Simulation summary

Hg4SiGe3 [No. 25] by PET-MAD-S 1.6 (machine-learned potential) (remark: without LO-TO splitting) => highest phonon wavenumber at q = 0 (without LO–TO splitting) 381 cm^-1
CaCrIrGe2 [No. 119] by PBEsol+DMFT => maximum PM-phase persistent d-shell moment 2.774 Bohr magnetons, maximum equal-time d-shell moment 3.205 Bohr magnetons
Hf5Te4 [No. 87] by PBEsol+SOC => DOS near E_F (about ±0.2 eV) 0.566 states/eV per atom
Mg3CdS4 [No. 215] by TASK => optical transition energy (median) 8.980 eV
KSbCl4 [No. 12] by PBEsol+D3 (remark: doubtful: it relaxed to a cell whose proportions differ from the given one's by over 8%) => hole effective mass (harmonic mean over directions) 1.408 mₑ, G_H 9.80 GPa, E_Hill 26.25 GPa, Poisson's ratio from the Hill-averaged bulk and shear moduli 0.339
Sc2Co3Si [P63/mmc] by r2SCAN => V/N 13 Å³ per atom [expt.: volume 13.96 Å³/atom (diffraction)]
Ir5Au [No. 65] by PBEsol => V/N 15 Å³ per atom
BaFe4O7 [No. 176], under uniaxial strain of +0.75% in the [1-100] direction by PBEsol (remark: not the ground state; doubtful) => ΔE vs. the undeformed cell 0.260 meV atom⁻¹, σ (uniaxial, tension positive) 0.891 GPa